DFT results

Formula  Symmetry  Functional  Remark  Result  experimental value
rock-salt TlCl  Fm3̄m  optB86b-vdW  -  E_f -1.12 eV/atom  TlCl (Pm-3m): formation enthalpy = -49.37 kcal/mol (298 K)
orthorhombic HfPbO₃  Ima2  DFT-HSE06  -  calculated band-gap energy 3.90 eV  HfPbO3 (perovskite, Pbam): band gap = 3.4 eV (optical measurement)
hexagonal Ta₂HS₄  P6̄m2  r2SCAN+rVV10  -  V/N 17.1 Å³ per atom  -
tetragonal PdNa₂H₂  I4/mmm  anisotropic Eliashberg theory in PBEsol  -  superconducting critical temperature T_c (anisotropic Migdal–Eliashberg) 0.0 K  -
hexagonal Cu₃S₂  P6₃/mmc  DFT-r2SCAN  -  calculated band-gap energy 0.00 eV  -
melilite-type BeCa₂Si₂O₇  -  DFT-r2SCAN  -  V/N 11.4 Å³ per atom  volume = 11.50 Å³/atom (diffraction)
orthorhombic KMoO₆As  Fddd  r2SCAN with independent particles and HSE06's gap  -  independent-particle electronic dielectric constant 3.31; Abbe no. 28.5; spread of the absorption onset energy E_onset between polarisations 0.16 eV; absorption coefficient at 589 nm 0.00 per μm  -
orthorhombic InZnPO₄  Pna2₁  DFT-HSE06  -  calculated E_g^dir 3.25 eV  -
orthorhombic CoYB₂  Pnma  DFT-r2SCAN  -  V/N 11.4 Å³ per atom  -
LiTiIn2  P4/mmm  DFT-r2SCAN  the magnetic order is undecided  net spin moment 0.11 μ_B/atom  -
cubic Be₂CuRh  Fm3̄m  isotropic Eliashberg theory in r2SCAN  -  r2SCAN superconducting transition temperature from isotropic Eliashberg theory 0.0 K  -
rhombohedral TlSbS₂  R3̄m  r2SCAN+rVV10  -  hole effective mass in the heaviest direction 0.24 mₑ; energy separation between the highest and second-highest valence bands at the VBM k-point 2.30 eV; minimum interband spacing to the next-higher band over near-edge electron states 1.22 eV; minimum splitting between the top two valence bands near the VBM 2.18 eV; max(m_e*, m_h*) over all directions 0.24 mₑ  -